According to rev-vdW-DF2, the yttrium indium aluminum nitride YIn2Al2N5 (Cm, No. 8) has a directional harmonic mean hole mass ⟨1/mh*⟩⁻¹ of 1.539 m₀.
According to GFN1-xTB (tight binding), SnSi3 (P-4m2) (-1% biaxial strain in the (110) plane) has a volume per atom of 23.9 A^3/atom.
At the PBE level, BiSbSe3 (Cc, No. 9) (+1% biaxial strain in the (100) plane) shows a maximum first-shell Sb–neighbour separation r_max of 2.745 Å and an εzz (z normal to the (100) plane) of -0.892 %.
Experiment gives SiC (β (cubic), F-43m) a bulk modulus of 224 GPa. According to SevenNet-l3i5 (machine-learned potential), SiC (P3m1, No. 156) has a B0 of 171 GPa.
At the PBEsol level, the zirconium nickel silicide ZrNiSi2 (Pmc21, No. 26) (+1.5% biaxial strain in the (100) plane) shows a mean density of states in a window of roughly ±0.2 eV centred on EF of 0.562 states/eV per atom, a strain energy of 6.210 meV per atom and an average in-plane stress (tensile positive) of 4.499 GPa.
In experiments on WN (phase not stated), the formation enthalpy is -24 kJ/mol, or -0.124 eV/atom. According to PBE, the tungsten nitride WN (P63mc, No. 186) has a formation enthalpy of -0.07 eV per atom.
At the rVV10 level, Ti2Si4C5 (R-3m, No. 166) shows a calculated density of 3.672 g/cm^3, an average nearest-neighbor distance ⟨dNN⟩ of 1.959 Å, a lattice parameter a of 3.065 Å, a length of lattice vector c of 44.71 Å and a mean distance between the titanium site and the 3 closest atoms of 2.121 Å.
At the PET-OMAD-S (machine-learned potential) level, SbBN2 (R3m) (-1.6% biaxial strain in the (0001) plane) shows a strain energy of 9.364 meV per atom and an average in-plane stress (tensile positive) of -9.095 GPa.
According to PW91, the potassium sodium nickel fluoride KNaNiF4 (I4mm, No. 107) has a directional harmonic mean hole mass ⟨1/mh*⟩⁻¹ of 1.248 m₀ and a largest single-site spin moment (m_max) of 1.689 μB.
Experimentally, unstrained BAs (F-43m) has a volume of 13.63 Å³/atom (diffraction). At the GFN1-xTB (tight binding) level, w-BAs (-2.4% biaxial strain in the (0001) plane) shows a volume per atom of 12.5 A^3/atom.
At the PBEsol level, NbCr2MoP4 (Pm) (at 6 GPa) shows a mean density of states in a window of roughly ±0.2 eV centred on EF of 0.636 states/eV per atom, a spin polarization ratio near the Fermi energy of 10.25 % and a largest single-site spin moment (m_max) of 1.611 μB.
At the r2SCAN+SOC level, TaSiC2 (P3m1, No. 156) (+1% biaxial strain in the (0001) plane) (remark: doubtful) shows a mean density of states in a window of roughly ±0.4 eV centred on EF of 0.172 states/eV per atom.
At the PBEsol level, ScCd4 (I4/m) (-1% uniaxial strain along [001]) shows a volume per atom of 20.5 A^3/atom.
At the PBE level, the platinum palladium fluoride PtPdF8 (C2, No. 5) (-1% uniaxial strain along [100]) shows a volume per atom of 13.6 A^3/atom.
Experiment gives unstrained InGaO3 (β-Ga2O3 type, C2/m) a band gap of 3.3 eV (approximate). At the PBEsol level, the indium gallium oxide InGaO3 (Cm, No. 8) (-2.4% biaxial strain in the (010) plane) shows a calculated band gap of 1.59 eV.
According to LAK, the hafnium platinum nickel silicide HfPt2NiSi4 (Pm, No. 6) (remark: doubtful: it includes the strain energy of another functional's geometry) has a formation enthalpy of -0.41 eV per atom.